Computed values

- rhombohedral LiSc₂Cl₆ (space group #146): HSE theoretical least direct gap 1.78 eV
- CoAsTe (space group Pbca): r²SCAN theoretical least direct gap 0.30 eV, theoretical band gap with spin-orbit coupling 0.24 eV
- CrSbSe (space group P21/c): HSE theoretical least direct gap 0.65 eV, theoretical band gap with spin-orbit coupling 0.65 eV
- monoclinic RbNpBr₆ (space group #12): HSE theoretical least direct gap 1.58 eV
- tetragonal Rb₃Re₂NCl₁₀ (space group #139): HSE theoretical least direct gap 2.19 eV
- FrNa2P (space group Pmmn): HSE theoretical least direct gap 0.74 eV, theoretical band gap with spin-orbit coupling 0.64 eV, theoretical least direct gap with spin-orbit coupling 0.73 eV
- orthorhombic K₂SrF₄ (space group #55): HSE theoretical least direct gap 8.11 eV, theoretical band gap with spin-orbit coupling 8.09 eV
- orthorhombic barium indate (space group #46): GW (G₀W₀@r2SCAN) theoretical least direct gap 2.57 eV, quasiparticle weight at valence top 0.77, quasiparticle weight at conduction bottom 0.83, theoretical band gap with spin-orbit coupling 2.57 eV, theoretical least direct gap with spin-orbit coupling 2.57 eV; vs lab value: optical gap 2.94 eV (at an unstated temperature, by diffuse reflectance spectroscopy, on a polycrystal)
- BaMnSnF6 (space group P3): HSE theoretical least direct gap 5.34 eV, theoretical band gap with spin-orbit coupling 5.31 eV
- Rb2CdU3S8 (space group R3m): HSE theoretical least direct gap 2.16 eV
- lammerite (copper(II) arsenate): HSE theoretical least direct gap 3.87 eV
- ErI3 (space group C2/m): HSE (remark: 4f levels left out) theoretical least direct gap 3.60 eV, theoretical band gap with spin-orbit coupling 3.28 eV, theoretical least direct gap with spin-orbit coupling 3.46 eV
- triclinic ordered YSe₁.₇₅S₀.₂₅ (space group #1): HSE theoretical least direct gap 1.65 eV, theoretical band gap with spin-orbit coupling 0.43 eV
- trigonal Ba₂PdCrO₆ (space group #164): HSE theoretical least direct gap 2.55 eV
- Rb2ScPu3O12 (space group C2): r²SCAN theoretical least direct gap 0.89 eV, theoretical band gap with spin-orbit coupling 0.67 eV
- orthorhombic I₃Cl (space group #36): HSE theoretical least direct gap 2.01 eV, theoretical band gap with spin-orbit coupling 1.94 eV, theoretical least direct gap with spin-orbit coupling 1.94 eV
- hexagonal CuTaS₂ (space group #186): HSE theoretical least direct gap 1.53 eV, theoretical band gap with spin-orbit coupling 0.24 eV, theoretical least direct gap with spin-orbit coupling 1.38 eV
- Ca2Cu2AsP (space group P-6m2): HSE theoretical least direct gap 1.30 eV, theoretical band gap with spin-orbit coupling 0.41 eV, theoretical least direct gap with spin-orbit coupling 1.27 eV
- triclinic CaLa₄Cu₆S₁₀ (space group #2): HSE theoretical least direct gap 2.70 eV, theoretical band gap with spin-orbit coupling 2.45 eV
- monoclinic VSe₄Br (space group #15): HSE theoretical least direct gap 0.50 eV, theoretical band gap with spin-orbit coupling 0.49 eV
- Tl2UGeS4 (space group P2/m): HSE theoretical least direct gap 1.81 eV
- monoclinic TlYBr₄ (space group #12): HSE theoretical least direct gap 3.66 eV, theoretical band gap with spin-orbit coupling 3.50 eV, theoretical least direct gap with spin-orbit coupling 3.60 eV
- tetragonal Fr₂PoBr₂Cl₄ (space group #139): HSE theoretical least direct gap 3.92 eV, theoretical band gap with spin-orbit coupling 2.57 eV, theoretical least direct gap with spin-orbit coupling 2.97 eV
- triclinic Mn₆O₅F₇ (space group #1): HSE theoretical least direct gap 2.00 eV
- monoclinic Zn₃Ni₄Sb₂O₁₂ (space group #15): r2SCAN+U theoretical least direct gap 1.07 eV, theoretical band gap with spin-orbit coupling 1.07 eV
- monoclinic Ti₂Se₃ (space group #9): HSE theoretical least direct gap 0.82 eV
- triclinic C₁₅H₁₅ClN₄O₄ (space group #2): HSE theoretical least direct gap 2.18 eV, theoretical band gap with spin-orbit coupling 2.17 eV
- triclinic Si₂C₃H₆Cl₄ (space group #2): HSE theoretical least direct gap 6.64 eV, theoretical band gap with spin-orbit coupling 6.58 eV
- trigonal Mn₂GeI₆ (space group #162): HSE theoretical least direct gap 3.55 eV, theoretical band gap with spin-orbit coupling 3.24 eV
- monoclinic PtS₂Cl₈ (space group #14): r2SCAN+rVV10 theoretical least direct gap 2.14 eV, theoretical band gap with spin-orbit coupling 2.07 eV
- monoclinic Sr₂CuPtO₆ (space group #14): HSE theoretical least direct gap 0.48 eV
- rhombohedral ordered Rb₀.₅K₀.₅AlBr₄ (space group #148): HSE theoretical least direct gap 5.63 eV, theoretical band gap with spin-orbit coupling 5.50 eV, theoretical least direct gap with spin-orbit coupling 5.50 eV